| crystal | symmetry | system | functional | remark | result | experiment |
|---|---|---|---|---|---|---|
| tetragonal Sc$_{7}$GaN$_{8}$ | I4/mmm | using the Sc$_{7}$InN$_{8}$ cell parameters | TASK | - | calculated minimum vertical band gap 1.059 eV | - |
| cubic BaSnO$_{3}$ | - | - | WC | - | mean atomic volume 14.3 Å^3/atom | volume 13.87 Å³/atom (diffraction) |
| trigonal KLi$_{2}$LaP$_{2}$ | P$\bar{3}$m1 | - | DFT (PBEsol) | without LO-TO splitting | highest-frequency Γ mode without LO–TO splitting 402 1/cm | - |
| SnSe2 | R-3m | - | rev-vdW-DF2 | - | lowest q = 0 optical phonon frequency ν$_{opt}$ (minus sign if imaginary) 96.98 1/cm | - |
| monoclinic NiPtCu$_{2}$ | C2/m | - | r2SCAN+rVV10 | - | net magnetic moment μ 0.10 μB per atom | - |
| orthorhombic Fr$_{2}$PdPtH$_{4}$ | Amm2 | - | DFT (r2SCAN) | doubtful | mean bond length at the Pd site for 4-fold coordination 1.960 Å | - |
| trigonal Mo$_{3}$ZrSe$_{8}$ | P$\bar{3}$m1 | using the Hf$_{3}$ZrSe$_{8}$ cell parameters | DFT (r2SCAN) | - | density of states within about 0.4 eV of the Fermi energy 0.502 states/eV per atom; spin polarization near the Fermi level 90.71 %; highest spin magnetic moment among all atomic sites 1.937 μ_B | - |
| hexagonal Ti$_{2}$V$_{3}$CN$_{4}$ | P$\bar{6}$m2 | - | DFT (PBEsol) | - | mean atomic volume 9.0 Å^3/atom | - |